{"formula": "zinc-blende GaP", "sg": "F-43m", "case": "(110) surface, 7.8 Å film", "xc": "PBE", "ionisation energy [eV]": 5.38, "experiment": "ionisation energy = 6.01 eV ((110) face)"}
{"formula": "TlBiSSe", "sg": "C2/m", "xc": "PBE", "bulk modulus [GPa]": 38}
{"formula": "(112̄0) trigonal Ge₅C surface", "sg": "P3m1", "case": "3.8-Å-thick slab", "xc": "r2SCAN", "surface energy σ [J m⁻²]": 0.58}
{"formula": "(010) monoclinic GaAl₂InAs₃Sb surface", "sg": "Cm", "case": "4.2-Å-thick slab", "xc": "PBEsol", "surface energy σ [J m⁻²]": 0.54}
{"formula": "tetragonal NbTa₃C₄", "sg": "I4/mmm", "case": "neutral niobium vacancy defect (Vac_{Nb}), 32-atom supercell, referenced to the pure elements", "xc": "PBEsol", "remark": "doubtful", "defect formation energy [eV]": 4.71}
{"formula": "orthorhombic NiAsP", "sg": "Pca2₁", "case": "neutral phosphorus vacancy defect (Vac_{P}), 24-atom supercell, referenced to the pure elements", "xc": "PBEsol", "defect formation energy [eV]": 2.26}
{"formula": "orthorhombic Li₂GeO₃", "sg": "Cmc2₁", "xc": "PW91", "mean atomic volume [Å³/atom]": 11.2, "experiment": "volume = 10.66 Å³/atom (diffraction)"}
{"formula": "trigonal GeSi₂C₂Sn", "sg": "P3m1", "case": "neutral germanium vacancy defect (Vac_{Ge}) (site 1 of 2), 48-atom host supercell", "xc": "rev-vdW-DF2", "mean density of states in a window of roughly ±0.4 eV centred on EF [states/eV per atom]": 0.102}